First-principles data

With PBE, we obtain for SrMgAg2 in Fm-3m an atomic volume of 24.9 A^3/atom.
Calculations on CuTi3S6 in P-3m1 with r²SCAN yield an atomic volume of 18.1 A^3/atom.
With r2SCAN+rVV10, we obtain for Ra2Ba2SbI5 in Immm an atomic volume of 49.2 A^3/atom.
With vdW-DF-cx, we obtain for BiAsP2Se6 in P1 an atomic volume of 24.7 A^3/atom.
Calculations on Li4V3O8 in P4_332 with r2SCAN+U yield an atomic volume of 9.3 A^3/atom.
Calculations on InAsS4 in I-4 with r²SCAN yield an atomic volume of 26.4 A^3/atom.
With r2SCAN+U, we obtain for potassium trichloronickelate(II) in P6_3/mmc an atomic volume of 24.1 A^3/atom. In the lab, KNiCl3 (P63cm) shows a volume of 23.80 Å³/atom (diffraction).
With r²SCAN, we obtain for Mg2Zr7Pt in P4mm an atomic volume of 22.1 A^3/atom.